First-principles data

Crystal, Symmetry, Case, Functional, Remark, Calculated lowest direct band-gap energy E_dir [eV], observed
LiBC4N4, P-43m, -, hybrid DFT (HSE06), -, 8.167, -
CdZn3O4, R-3m, on the lattice of MgZn3O4, hybrid DFT (HSE06), -, 2.369, "CdZn3O4 (alloy, P63mc): band gap 2.46 eV (film, near-band-edge luminescence)"
Ga₃AlPAs₃, Pmm2, +1.5% biaxial strain in the (001) plane, DD-r²SCANH, -, 1.773, -
ZnBiBr, Cmcm, -, r²SCAN+D3(BJ)-ATM, doubtful: the gap is so narrow that the bands may be crossed or inverted, 0.109, -